According to PBE+D3(BJ), Zn substituting for In in InGa3Se4 (space group P3m1) (1 in 4) (remark: doubtful) has a net μ_spin per cell of 0.170 μ_B and a maximum atom-resolved spin moment of 0.008 μ_B. According to PBE, an aluminum dopant on a silicon site (AlSi) (3-fold site) in Si2CGe (space group R3m, rhombohedral) (substituted fraction x = 1/14) (remark: doubtful) has a substitution energy E_sub of -1.71 eV. At the PET-OMat-S (machine-learned potential) level, RhSn (space group P213) shows a ΔEf of -0.45 eV atom⁻¹. As measured, MoSe2 (P63/mmc) has a band gap of 1.1 eV (indirect). At the PBEsol0 level, 2H-MoSe2 (space group P63/mmc) shows a calculated largest gap near EF of 1.920 eV and a calculated E_gap (HOMO-LUMO) of 1.920 eV. According to PBE, a (010)-oriented film of NiGe (thickness t ≈ 10 Å) has a calculated band-gap energy of 0.00 eV. According to PBE, CdMgW2O8 (space group P2) has a ΔEf of -2.13 eV atom⁻¹. According to PBEsol, Zr2IrAuSn2 (space group R3m) has a calculated largest gap near EF of 1.178 eV and a calculated E_gap (HOMO-LUMO) of 1.178 eV. At the MACE-MPA-0+D3(BJ) (machine-learned potential) level, a neutral mercury interstitial (Hg_{i}) in ordered Cd0.2Hg0.8S (space group I-4m2, tetragonal) (vs. pure elements, 30 atoms/cell) shows an E_f of 1.68 eV. According to r2SCAN, a sheet of ScSb3Se2Te4 (remark: doubtful) has an ionization energy of 4.99 eV. According to PBE+D3(BJ), ordered Ge0.5Si2.5C (11-20) (space group R3m, rhombohedral) (slab thickness = 6.5 Å) has a calculated band-gap energy of 0.00 eV. According to LDA, BaTlSiH (11-20) (space group P3m1, trigonal) (slab thickness = 4.5 Å) has an ionization energy of 3.75 eV. According to LDA, the (001) surface of S (space group Cmmm) (7.7 Å film) has a DOS within ~0.2 eV of EF of 0.468 states/eV per atom. According to PET-OMAD-S (machine-learned potential), SnS (110) (space group Pnma, orthorhombic) (slab thickness = 9.4 Å) has a surface energy γ of 0.50 J/m2. According to PBEsol, a neutral missing cobalt atom (VCo) in CoAgAl2 (space group P4/mmm, tetragonal) (32-atom supercell) has an average nearest-neighbor outward relaxation at the defect site of -0.066 Å and a largest atomic shift in the host crystal of 0.092 Å. At the PBEsol level, HfTa2C3 (space group P-3m1) shows a c33 of 569.8 GPa and a c44 of 265.0 GPa. At the HSE06@PBE level, a (110) film of Y2Si2O7 (about 11 Å thick, with S for the outermost O) shows a calculated band-gap energy of 5.42 eV. Experimentally, WS2 (R3m) has an electron affinity of 3.62 eV (film, 1 layer, inverse photoemission with UPS). At the LAK level, a sheet of 2H-WS2 (space group P63/mmc) (2 layers) shows an EA of 3.91 eV. According to PBEsol, the (100) surface of SrCu2As2 (space group I4/mmm) (6.2 Å film) has a surface energy γ of 0.93 J/m2. According to PBE+D4, β-GaAlO3 (001) (space group C2/m, monoclinic) (slab thickness = 16.8 Å) has an EA of 5.75 eV. In the lab, CuInO2 (R-3m) shows a volume of 13.60 Å³/atom (diffraction). At the PBE+U level, delafossite CuInO2 shows an atomic volume of 14.5 Å³/atom. According to PBE, Mg5ZnO6 (100) (space group C2/m, monoclinic) (slab thickness = 6.4 Å) has an ionization energy of 5.08 eV. According to PBE, a neutral missing sulfur atom (VS) (site 3 of 4) in NbMo3S8 (space group Pmm2, orthorhombic) (vs. pure elements, 24 atoms/cell) (remark: doubtful: it includes the strain energy of another functional's geometry) has an E_f of 2.28 eV. According to PBE, Hg2Zn2Se2TeS (11-20) (space group R3m, rhombohedral) (slab thickness = 10.7 Å) has a surface energy γ of 0.06 J/m2. According to SCAN, a neutral missing tungsten atom (VW) in WTaO4 (space group P-42_1m, tetragonal) (24-atom supercell) has a DOS within ~0.4 eV of EF of 0.287 states/eV per atom.